Computed values

Compound	Symmetry	Method	Remark	Heat of formation [eV atom⁻¹]	observed
Ag2HgGeSe4	No. 121	DFT (r2SCAN)	-	-0.25	-
Cd2Zn5S5Se2	No. 160	vdW-DF-C09	doubtful: it includes the strain energy of another functional's geometry	-0.75	-
LiNbO2	R3m	r2SCAN+D3(BJ)	-	-2.63	-
YCu4	I4/mmm	DFT (r2SCAN)	-	-0.12	-
Cr3Ru	No. 123	r2SCAN+rVV10	doubtful: it includes the strain energy of another functional's geometry	0.12	-
IrRhZnAl	No. 215	DFT-LDA	doubtful: it includes the strain energy of another functional's geometry	-0.70	-
YbNiAl	No. 189	DFT (r2SCAN)	-	-0.49	-
C8N4H24BrCl	No. 4	DFT (PBEsol)	-	-0.32	-
MnAu2Ag	No. 119	hybrid DFT (HSE06)	doubtful: it includes the strain energy of another functional's geometry	-0.23	-
La2Sc2HfZrPt4	No. 21	DFT (PBEsol)	-	-0.94	-
Sr5CaZn6	Cmmm	DFT (PBEsol)	-	-0.15	-
Zr2Ni7	C2/m	DFT (r2SCAN)	-	-0.41	formation enthalpy -413.4 kJ/mol (powder, calorimetry)
monoclinic Ga2S3	No. 9	WC	-	-0.79	formation enthalpy -516.3 kJ/mol, or -1.07 eV/atom (298 K)
InHBr	C2/m	PET-OMAD-S (machine-learned potential)	doubtful: it relaxed to a cell whose proportions differ from the given one's by over 8%	-0.44	-
Ag3Pd3InSb	No. 44	PET-OMAD-S (machine-learned potential)	-	-0.21	-
Mg2ZnBN3	No. 194	vdW-DF-C09	doubtful: it includes the strain energy of another functional's geometry	-0.94	-
CuAuInAlTe4	I-4	hybrid DFT (HSE06)	-	-0.41	-
La2YScO6	No. 187	MACE-MPA-0+D3(BJ) (machine-learned potential)	-	-3.42	-
BiTe2	C2/m	r2SCAN+D3(BJ)	-	-0.17	-
Ti3VC2Sb2	No. 156	TM	doubtful: it includes the strain energy of another functional's geometry	-0.72	-
W6Ag	No. 12	optB88-vdW	doubtful: it includes the strain energy of another functional's geometry	0.34	-
Y6Zn3SiGe2	No. 12	DFT (PBEsol)	-	-0.57	-
TiNi3Zn2	No. 164	DFT-LDA	doubtful: it includes the strain energy of another functional's geometry	-0.37	-
La2Pd2Pt2AgGa3	I212121	DFT-LDA	doubtful: it includes the strain energy of another functional's geometry	-0.80	-
MoNiAs	No. 189	hybrid DFT (HSE06)	doubtful: it includes the strain energy of another functional's geometry	-0.26	-
Ag2Cu3	No. 166	PET-OMat-S (machine-learned potential)	-	0.10	-
Hf2Ta2TeS3Se4	No. 8	rev-vdW-DF2	-	-1.11	-
Co3Ni2Cu5	P3m1	DFT (r2SCAN)	-	0.04	-
MnRuCoSi	No. 216	TM	doubtful: it includes the strain energy of another functional's geometry	-0.52	-
Pd2PtAgO6	No. 65	MACE-MPA-0 (machine-learned potential)	-	-0.53	-
PbMn2Cl6	No. 162	DFT (r2SCAN)	-	-1.55	-
Ta4Co5IrAl6	Fmm2	SOGGA	doubtful: it includes the strain energy of another functional's geometry	-0.23	-